With MACE-MPA-0 (machine-learned potential), we obtain for TaRuIrCo [#47] (remark: without LO-TO splitting) a highest phonon wavenumber at q = 0 (without LO–TO splitting) of 196 1/cm.
Calculations on rock-salt LuSe [Fm-3m] with PBEsol yield an atomic volume of 21.3 Å^3/atom. Experimentally, it has a volume of 21.67 Å³/atom (diffraction).
With r2SCAN+D3(BJ), we obtain for WMo3S6Se2 [#25] (applied [100]–[001] shear of +2.4%) a calculated minimum direct band gap of 1.407 eV.
With WC, we obtain for In2PN [#115] (pressure: 2 GPa) (remark: without LO-TO splitting) a highest phonon wavenumber at q = 0 (without LO–TO splitting) of 438 1/cm.
With PBEsol, we obtain for HfZrN2 [#123] (+1.6% (001) biaxial strain, out-of-plane dimension fixed) a mean distance to the closest neighbouring atom of 2.260 Å, a shortest N–neighbor distance in the first coordination shell of 2.260 Å and a longest N bond length in the first coordination shell of 2.298 Å.
With PBEsol, we obtain for a sheet of germanium monoselenide an ionization potential of 4.27 eV.
With r2SCAN, we obtain for a sheet of MoPtSe2Te2 (on the lattice of ZrPtSe2Te2) (remark: doubtful) an E_vac − E_F of 4.88 eV.
With Stillinger-Weber (force field), we obtain for Hg5S3Se2 [#160] an elastic tensor component C44 of 19.67 GPa, a Poisson's ratio from the Hill-averaged bulk and shear moduli of 0.341, a longitudinal sound velocity v_l (polycrystalline) of 3.370 km/s, a transverse acoustic velocity v_T in polycrystalline form of 1.657 km/s and a θ_D from elastic constants of 186.4 K.
With LDA, we obtain for InGe [#119] a calculated bandgap energy of 0.00 eV.
Calculations on Cr2HfTiN4 [#10] with WC yield a total magnetic moment per atom of 0.51 μB per atom.
With optB88-vdW, we obtain for Ti2Ta3Nb3C4 [#156] (uniaxial strain ∥ [0001]: -1.5%, transverse dimensions constant) a DOS within ~0.4 eV of E_F of 0.573 states/eV per atom, an elastic strain energy of 3.808 meV/atom and a uniaxial tensile stress (negative in compression) of -6.416 GPa.
Calculations on InGaN2 [#115] (biaxially strained by -0.5% in the (001) plane) with r2SCAN+D4 yield an elastic strain energy of 0.413 meV/atom and a mean in-plane stress (negative in compression) of -1.004 GPa.
With r2SCAN, we obtain for PbFeNb2O7 [#36] a largest atomic spin magnetic moment of 3.630 μB.
With PBEsol, we obtain for LuBi2O4Cl [#123] an electron effective mass of 0.25 m₀.
With SevenNet-l3i5 (machine-learned potential), we obtain for Mg14AgSb [#187] (+1% [0001] uniaxial strain) an atomic volume of 22.4 Å^3/atom.
Calculations on Na2MgCd [#194] (+1.5% [1-100] uniaxial strain) with LDA yield a DOS within ~0.2 eV of E_F of 0.500 states/eV per atom, an elastic strain energy of 0.469 meV/atom and a uniaxial tensile stress (negative in compression) of 0.395 GPa.
With r2SCAN, we obtain for MgZn3O4 [#121] a calculated minimum direct band gap of 1.838 eV. As measured, MgZn3O4 (alloy, P63mc) has a band gap of 3.83 eV (film, optical absorption).
Calculations on SrAl2ZrO6 [#123] with rSCAN (remark: doubtful: it includes the strain energy of another functional's geometry) yield a formation enthalpy of -3.30 eV/atom.
With PET-OMat-S (machine-learned potential), we obtain for yttrium platinum antimonide [#216] (biaxially strained by +2% in the (001) plane) a min. optical phonon freq. at Γ (imag. as negative) of 113.3 1/cm.
Calculations on chalcopyrite cadmium germanium arsenide [#122] with PBE+D3(BJ) yield an atomic volume of 25.2 Å^3/atom.
Calculations on MgCdCo4O6 [#8] with PBEsol (remark: not the ground state) yield a formation enthalpy of -1.03 eV/atom.
Calculations on fluorite-type CoSi2 [Fm-3m] (+1.6% biaxial strain in the (001) plane) with vdW-DF2 (remark: without LO-TO splitting) yield a highest phonon wavenumber at q = 0 (without LO–TO splitting) of 295 1/cm.
With r2SCAN, we obtain for LaNdO3 [#156] a largest atomic spin magnetic moment of 2.656 μB.
With LDA, we obtain for GeSi5 [P2/m] an atomic volume of 19.9 Å^3/atom.